Calculated properties

When HgIn2Se4 (I-4) is measured, the density is 6.3 g/cm³ (defect chalcopyrite).
Q: What does r²SCAN+rVV10 give for HgIn2Se4 (space group I-4)?
A: The mass density is 6.20 g/cm3, the formation energy with respect to competing phases is -22 meV/atom and the cohesion energy is 2.98 eV atom⁻¹.

When Sc2O3 (Ia-3) is measured, the band gap is 6.3 eV.
Q: What does HSE06 give for A-type Sc2O3?
A: The computed Eg is 5.15 eV.